Simulation summary

Formula	Symmetry	Case	Functional	Remark	Result	experiment
BrI$_2$Na$_3$	P$\bar{3}$m1, No. 164	-	PBE0@PBE	-	calculated minimum direct band gap 5.043 eV	-
ordered Al$_{0.75}$Ga$_{0.25}$N	Pm$\bar{3}$m, No. 221	at 8 gigapascals	PET-OMat-S (machine-learned potential)	-	lowest zone-center optical phonon frequency (negative if imaginary) 216.3 cm-1	-
ordered Cd$_{0.5}$Hg$_{0.5}$Se	P3m1, No. 156	(11$\bar{2}$0) plane strained biaxially by -1.5%	PBE+D3	without LO-TO splitting	highest-frequency Γ mode without LO–TO splitting 186 cm-1	-
ordered PbS$_{0.5}$Se$_{0.5}$	-	2D sheet, +1% uniaxial strain along the shortest lattice vector	vdW-DF-cx	doubtful	conduction band minimum below the vacuum level 3.2 eV	-
LiBaAs	P-6m2	+1.2% biaxial strain in the (0001) plane	GGA-PBEsol	-	energy difference ΔE with respect to the unstrained lattice 2.164 meV atom⁻¹; ⟨σ$_∥$⟩ (tension positive) 1.099 GPa	-
O$_6$SrTi$_2$Zr	R32, No. 155	-	r2SCAN meta-GGA	-	net magnetic moment μ 0.2 μB per atom	-
MoReS2Se2	P-6m2	-	PBE+D3(BJ)	-	net magnetic moment μ 0.1 μB per atom	-
Mg2Pb	Fm-3m	at 3 GPa	r2SCAN+SOC	-	atomic volume 25 A^3/atom	Mg2Pb (Fm-3m) at ambient pressure: volume 26.62 Å³/atom (diffraction)
GeN$_4$Si$_2$	P2$_1$/m, No. 11	(001) plane strained biaxially by -1%	GGA-PBEsol	doubtful	electron effective mass 0.44 m_0	-
BaO$_6$Ru$_2$Sr	P4/mmm, No. 123	-	SevenNet-0 (machine-learned potential)	-	bulk modulus K 142 GPa	-
GeSiTiZr	Pmm2, No. 25	under uniaxial strain of +3% in the [100] direction	GGA-PBE	-	N(E) within ~0.2 eV of E$_F$ 0.543 states/eV per atom; ⟨v$_F$⟩ 3.681 10⁵ m/s	-
ordered SnS$_{0.5}$Se$_{0.5}$	Amm2, No. 38	(001) plane strained biaxially by -1.5%	HSE06@PBE	-	calculated band-gap energy 0.3 eV	-
ordered Zr$_{0.25}$Ti$_{0.75}$O$_2$	P2, No. 3	uniaxially strained by +1.6% along [001], zero transverse strain	r2SCAN meta-GGA	-	average nearest-neighbor distance 1.899 angstrom; shortest O–neighbor distance in the first coordination shell 1.867 angstrom; d$_{max}$ from O to its first coordination shell 2.204 angstrom	-
NSr$_2$	R$\bar{3}$m, No. 166	in the unit cell of Ba$_2$N	r2SCAN+D3(BJ)	-	N(E) within ~0.2 eV of E$_F$ 0.282 states/eV per atom; ⟨v$_F$⟩ 5.405 10⁵ m/s	-
CdCu$_3$Mg$_2$Sb$_4$	P$\bar{4}$2m, No. 111	-	GGA-PBEsol	-	N(E) within ~0.2 eV of E$_F$ 0.392 states/eV per atom	-
monoclinic BaBiO$_3$	C2/m, No. 12	under uniaxial strain of -0.5% in the [010] direction	r2SCAN meta-GGA	-	atomic volume 17 A^3/atom	unstrained BaBiO3 (C2/m): volume 16.51 Å³/atom (diffraction)